Calculated properties

According to PBEsol, Pt2Ni3 (I4/mmm) has a magnetization M of 0.50 Bohr magnetons per atom.
At the PBE level, ordered InAs0.625Sb0.375 (Pm) (biaxially strained by +3% in the (100) plane) shows a distance from In to its farthest first-shell neighbor of 2.901 Å and a strain component in the direction normal to (100) of -1.853 %.
At the PBE level, 6R-PbI2 (R-3m) shows an electron effective mass of 0.34 mₑ.
At the GFN1-xTB (tight binding) level, HfTi3O8 (Cm) (+2.4% biaxial strain in the (010) plane) shows a ΔE vs. the undeformed cell of 6.988 meV per atom and a mean in-plane normal stress in the tension-positive convention of 3.791 GPa.
According to PBE, AuFeOTe (Cmme) (-1.5% biaxial strain in the (001) plane) (remark: doubtful: the average over energy may be far from the value at the Fermi level itself, and can even change the other way) has a DOS within ~0.4 eV of EF of 0.723 states/eV per atom.
At the LDA level, CuCoAl (Pmmm) shows a theoretical electronic band gap of 0.00 eV.
According to PBEsol, HfTiO4 (P-421m) (+2.4% biaxial strain in the (001) plane) has a theoretical electronic band gap of 2.41 eV. As measured, HfTiO4 (orthorhombic, Pbcn) has an optical gap of 3.42 eV (nanostructure, nanocrystalline sputtered film, allowed indirect transition, optical transmission).
According to PBEsol, a sheet of Y2Sb4Te9 has a theoretical minimum direct band gap of 1.008 eV.
According to HSE06@PBE, SiGe5N8 (Pm) (+0.5% biaxial strain in the (001) plane) has a theoretical minimum direct band gap of 4.067 eV.
At the r2SCAN level, ordered Sn0.5Ge0.5HfO4 (Cmm2) (at a pressure of 8 GPa) shows an electron effective mass of 0.47 mₑ.
At the MACE-MPA-0 (machine-learned potential) level, Sr2TiGeO6 (Fm-3m) (at a pressure of 5 GPa) shows a V/N of 11.4 Å^3/atom.
According to PBE+D3(BJ), ordered SnSe0.75S1.25 (Cm) (biaxially strained by +0.75% in the (001) plane) has a theoretical minimum direct band gap of 1.065 eV. Experiment gives unstrained SnSe0.75S1.25 (alloy, P-3m1) an optical gap of 1.71 eV (300 K, piezoreflectance).
At the PBEsol level, Sr2BiTaO6 (Amm2) (biaxially strained by -1% in the (010) plane) shows a theoretical electronic band gap of 1.21 eV.
At the PBEsol level, ferroelectric orthorhombic zirconium dioxide (biaxially strained by -2% in the (001) plane) shows a ΔE vs. the undeformed cell of 13.59 meV per atom and a mean in-plane normal stress in the tension-positive convention of -9.560 GPa.
At the PBEsol level, HfWO5 (Pm) (remark: doubtful: it includes the strain energy of another functional's geometry) shows a formation energy of -2.68 eV atom⁻¹.
According to PBEsol, ordered CdSn0.5Ge0.5O3 (R3) (lattice fixed to that of Zn2SnGeO6) has a c33 of 285.8 GPa and a c44 of 86.37 GPa.
At the MACE-MPA-0 (machine-learned potential) level, Cs3RbClI3 (R-3m) (-2% biaxial strain in the (10-10) plane) shows a V/N of 45.4 Å^3/atom.
According to r2SCAN, ScPb2BiO6 (Fm-3m) has a V/N of 14.1 Å^3/atom.
At the LDA level, SnZn3O4 (P3m1) shows a V/N of 12.9 Å^3/atom.
At the PET-OMAD-S (machine-learned potential) level, ZrSi5N8 (I-4) (+1.6% uniaxial strain along [100], other dimensions held) shows a ΔE vs. the undeformed cell of 2.228 meV per atom and a tension-positive uniaxial stress of 4.473 GPa.
According to PBEsol, Ba2ScSbS6 (Fm-3m) has a DOS within ~0.2 eV of EF of 0.281 states/eV per atom.
According to PW91, rock-salt HfN (Fm-3m) has a DOS within ~0.2 eV of EF of 0.313 states/eV per atom, a mean Fermi speed of 10.63 10⁵ m/s, a Hill-averaged shear modulus GH of 156.9 GPa, a Young's modulus (Voigt–Reuss–Hill average) of 395.0 GPa, a c11 of 594.8 GPa and a c12 of 112.3 GPa. Experiment gives it a shear modulus of 202 GPa (cubic), a Young's modulus of 464 GPa (NaCl type), a C11 of 679 GPa (295 K, neutron scattering) and a C12 of 119 GPa (295 K, neutron scattering).
According to GFN1-xTB (tight binding), a sheet of WS2 has a theoretical electronic band gap of 2.16 eV.
According to PBEsol, Pb3HfZr2O9 (P4/mmm) has a theoretical electronic band gap of 2.25 eV.